First-principles data

HSE03 run on rutile ZnF2 (P42/mnm) finished: calculated minimum direct band gap = 5.766 eV [measured: band gap 7.0 eV]
HSE06+D3(BJ)-ATM run on InGaS3 (R32, No. 155) finished: calculated minimum direct band gap = 1.548 eV [measured: InGaS3 (P61): band gap 2.73 eV (imaging spectroscopic ellipsometry)]
WC+SOC run on cadmium telluride, +1.5% biaxial strain in (001), no Poisson relaxation finished: calculated minimum direct band gap = 0.148 eV [measured: unstrained CdTe (F-43m): band gap 1.47 eV (300 K)]
HSE06@PBE run on cadmium metaarsenate (P-31m, No. 162) finished: calculated minimum direct band gap = 4.285 eV
SCAN run on hexagonal cadmium selenide finished: calculated minimum direct band gap = 0.989 eV [measured: band gap 1.7 eV (300 K)]
HSE06@PBE run on In3Ga2AlP6 (P3m1), +2.4% biaxial strain in the (0001) plane finished: calculated minimum direct band gap = 1.333 eV
GW (G0W0 from PBE) run on 2H-WSe2 (P63/mmc), +0.5% biaxial strain in the (0001) plane (remark: doubtful) finished: calculated minimum direct band gap = 2.012 eV [measured: unstrained WSe2 (2H, P63/mmc): smallest direct gap 1.78 eV (single crystal, 117 K, A exciton series limit, n = 2 to 5, thickness above 200 nm, exciton absorption series)]
r2SCAN run on ordered Sn0.4Si0.6 (Cm, No. 8) (remark: doubtful: the gap is so narrow that the bands may be crossed or inverted) finished: calculated minimum direct band gap = 0.166 eV
HSE06@PBE run on SnSb2O6 (R3, No. 146) finished: calculated minimum direct band gap = 3.102 eV
HSE06@PBE run on CdZnTe2 (R3m) finished: calculated minimum direct band gap = 1.537 eV
HSE06 run on Ge5Si7 (P3m1, No. 156) finished: calculated minimum direct band gap = 1.395 eV
HSE06 run on NaLiTe2 (P63/mmc), at 1.5 GPa finished: calculated minimum direct band gap = 0.503 eV
r2SCAN run on zinc-blende magnesium oxide finished: calculated minimum direct band gap = 4.277 eV [measured: MgO (Fm-3m): band gap 7.8 eV]
LDA run on ordered Sn0.2Si0.8C (R3m, No. 160), +2.4% biaxial strain in (10-10), no Poisson relaxation finished: calculated minimum direct band gap = 2.346 eV
PBEsol run on ScAsO4 (I-4), on the lattice of ScPO4 finished: calculated minimum direct band gap = 4.675 eV
HSE06@PBE run on Sn2SSe, sheet finished: calculated minimum direct band gap = 1.553 eV
r2SCAN run on AgLiSO4 (P6_3, No. 173), keeping the KLiSO4 lattice finished: calculated minimum direct band gap = 3.188 eV
PBE0 run on LiRuN (P63mc), +0.8% biaxial strain in the (0001) plane finished: calculated minimum direct band gap = 2.061 eV
HSE06 run on HfTiZr2O8 (P-1) finished: calculated minimum direct band gap = 4.038 eV
HSE06@PBE run on ordered W0.5Mo0.5O3 (Cmm2, No. 35), at p = 3 GPa finished: calculated minimum direct band gap = 2.692 eV
GW (G0W0 from PBE) run on ordered Sc0.75Al0.25N (Pm-3m, No. 221) finished: calculated minimum direct band gap = 1.334 eV
HSE06@PBE run on ordered CdSe0.5Te0.5 (R3m, No. 160) finished: calculated minimum direct band gap = 0.802 eV
HSE06 run on Pb3HfTi2O9 (P4/mmm, No. 123) finished: calculated minimum direct band gap = 2.898 eV
LDA (VWN) run on Sc2Ge2Te5 (P-3m1) finished: calculated minimum direct band gap = 0.803 eV